HSE06 run on AgAuIn4 (P-3m1), 2 + 2 superlattice finished: average volume per atom = 22.9 Å³/atom
PBEsol run on CuAl2Ru2 (P2/c, No. 13), 2/2 superlattice finished: average volume per atom = 13.4 Å³/atom
EAM (force field) run on TaNi2Pd (Pmmn, No. 59) finished: average volume per atom = 13.4 Å³/atom
r2SCAN run on TaCoCu2 (Pmmn) finished: average volume per atom = 12.6 Å³/atom
r2SCAN+rVV10 run on TiVMo2Se4Te4 (P3m1), 2 + 2 superlattice finished: average volume per atom = 23.6 Å³/atom
WC run on MnCo2Al (Fm-3m) finished: average volume per atom = 11.3 Å³/atom
r2SCAN run on Y2SnGe (Amm2, No. 38), 3/3 superlattice finished: average volume per atom = 25.1 Å³/atom
PBEsol run on CsRbZn2SbP (P3m1, No. 156), 1/1 superlattice finished: average volume per atom = 30.3 Å³/atom
SevenNet-l3i5 (machine-learned potential) run on Th2CuAgAs2O2 (P-4m2, No. 115) finished: average volume per atom = 17.7 Å³/atom
PET-OMAD-S (machine-learned potential) run on Hf2ZrN (Cmmm) finished: average volume per atom = 17.2 Å³/atom
r2SCAN run on Sr2LiAgIn4Sn2 (Aem2, No. 39), 2/2 superlattice finished: average volume per atom = 26.9 Å³/atom
r2SCAN run on InB2 (P6/mmm, No. 191) finished: average volume per atom = 11.8 Å³/atom
PBEsol run on Sc4As2BiSb (R-3m), 1 + 1 superlattice finished: average volume per atom = 22.5 Å³/atom
r2SCAN run on CsRbBr2Cl4 (R-3m, No. 166), 2/2 superlattice finished: average volume per atom = 32.1 Å³/atom
rigid-ion Morse (force field) run on Mg2ZrTiO6 (R3, No. 146), 2/2 superlattice finished: average volume per atom = 11.0 Å³/atom
PBEsol run on Ti3Sn (Pmmn, No. 59) finished: average volume per atom = 17.3 Å³/atom
PET-OMat-S (machine-learned potential) run on CrWNi6 (P4/mmm, No. 123), 1/1 superlattice finished: average volume per atom = 11.6 Å³/atom
PET-MAD-S 1.6 (machine-learned potential) run on Ba2Ga6SiGe (Amm2), 1 + 1 superlattice finished: average volume per atom = 22.2 Å³/atom
PBEsol run on YZrCo2Al (Imm2, No. 44) finished: average volume per atom = 16.5 Å³/atom
r2SCAN run on LuScSe4 (P4mm, No. 99), 1/1 superlattice finished: average volume per atom = 21.2 Å³/atom
r2SCAN run on TlAgSe (P4/nmm) finished: average volume per atom = 25.9 Å³/atom [measured: TlAgSe (Pnma): volume 25.11 Å³/atom (diffraction)]
SevenNet-l3i5 (machine-learned potential) run on FeCoPd3 (R3m, No. 160) finished: average volume per atom = 14.2 Å³/atom
HSE06 run on MgCdAt4 (I-4, No. 82), 1/1 superlattice (remark: doubtful) finished: average volume per atom = 48.5 Å³/atom
PBEsol run on VSn (P6/mmm, No. 191) finished: average volume per atom = 19.3 Å³/atom
SevenNet-l3i5 (machine-learned potential) run on Sr4AgAuO4F2 (C2/m, No. 12) finished: average volume per atom = 19.8 Å³/atom
PBEsol run on NbPtSi (Pnma, No. 62) finished: average volume per atom = 15.0 Å³/atom [measured: volume 15.00 Å³/atom (diffraction)]
r2SCAN run on tantalum monoarsenide (I4_1md, No. 109) finished: average volume per atom = 17.4 Å³/atom
LDA run on AlAg (P-6m2, No. 187), 1/1 superlattice finished: average volume per atom = 15.8 Å³/atom [measured: AlAg (R-3m): volume 17.18 Å³/atom (diffraction)]
PET-OMAD-S (machine-learned potential) run on VAgAu (C2/m, No. 12), 2/2 superlattice finished: average volume per atom = 15.6 Å³/atom
optB88-vdW run on 1T-platinum(IV) selenide (P-3m1, No. 164) finished: average volume per atom = 22.2 Å³/atom [measured: volume 20.18 Å³/atom (diffraction)]
HSE06 run on monoclinic wolframite scandium orthoniobate finished: average volume per atom = 11.6 Å³/atom
SevenNet-0+D3(BJ) (machine-learned potential) run on CaMgSn2O6 (Amm2, No. 38), 1/1 superlattice finished: average volume per atom = 11.7 Å³/atom